First-principles data

3R-S₂W (R3m), (101̄0)-plane biaxial strain: +2%, cell clamped out of plane | GW (G0W0@PBE) | calculated electronic band gap: 1.5 eV; vs experiment: unstrained S2W (3R, R3m): optical gap 2.07 eV
SnGeSSe, sheet, +1% uniaxial strain along a shortest lattice vector | DFT-PBE (remark: doubtful: the k-points may have missed a band edge, or a crossing of bands) | calculated electronic band gap: 1.0 eV
ordered CdS₀.₂₅Se₀.₂₅Te₀.₅ (Pm), (001) in-plane biaxial strain of +3% | DFT-r2SCAN | calculated electronic band gap: 0.3 eV
ordered Ga₁.₅Al₀.₅O₃ (Cm), (100) in-plane biaxial strain of +0.5% | PBE0@PBE | calculated electronic band gap: 4.8 eV; vs experiment: Ga1.5Al0.5O3 (alloy, monoclinic beta, C2/m): band gap 5.15 eV (film, XPS energy loss onset)
2H-Se₂W (P6₃/mmc), (0001) in-plane biaxial strain of +2.4% | vdW-DF-C09 | calculated electronic band gap: 0.9 eV; vs experiment: unstrained Se2W (2H, P63/mmc): band gap 1.3 eV (time-resolved ARPES)
Mg2SnSiN4 (I-4), -3% biaxial strain in the (001) plane | HSE06@PBE | calculated electronic band gap: 3.6 eV
ordered Hf₀.₂₅Zr₀.₂₅Ti₀.₅O₂ (P4̄m2) | GW (G0W0@PBE) | calculated electronic band gap: 4.0 eV
ordered In₀.₅Ga₀.₅P₀.₅As₀.₅ (Cm), +1.5% [010] uniaxial strain, lateral dimensions fixed | PBE0@PBE | calculated electronic band gap: 1.7 eV
Al₂O₆SrTi (R32), P = 5 GPa | DFT-HSE06 | calculated electronic band gap: 3.1 eV
In₃O₆Sc (R3), in the In₃GaO₆ lattice | DFT-PBE | calculated electronic band gap: 2.2 eV
Ge3N4 (P31c) | HSE06@PBE | calculated electronic band gap: 3.7 eV
O₂Sn (P4₂/mnm), in the PbO₂ lattice | DFT-r2SCAN (remark: doubtful: so small a gap may close between the k-points) | calculated electronic band gap: 0.1 eV; vs experiment: unstrained O2Sn (rutile, P42/mnm): band gap 3.5 eV
cubic K2SnCl6 (Fm-3m), +1% uniaxial strain along [111] | PBEsol+D3 | calculated electronic band gap: 2.3 eV
ordered Cs₀.₅Li₁.₅S (P3̄m1) | GW (G0W0@LDA) | calculated electronic band gap: 4.4 eV
CSi₂ (I4̄m2) | WC | calculated electronic band gap: 0.0 eV
AlZn (Cmmm) | DFT-r2SCAN | calculated electronic band gap: 0.0 eV